First-principles data

With r2SCAN+rVV10, we obtain for CsPO2S (space group P-1) a V/N of 22.6 Å^3/atom. Measurements on CsPO2S (P21/c) find a volume of 23.69 Å³/atom (diffraction).

Calculations on CaAgVO4 (space group Pnma) with r2SCAN+U yield a V/N of 13.9 Å^3/atom. As measured, it has a volume of 13.83 Å³/atom (diffraction).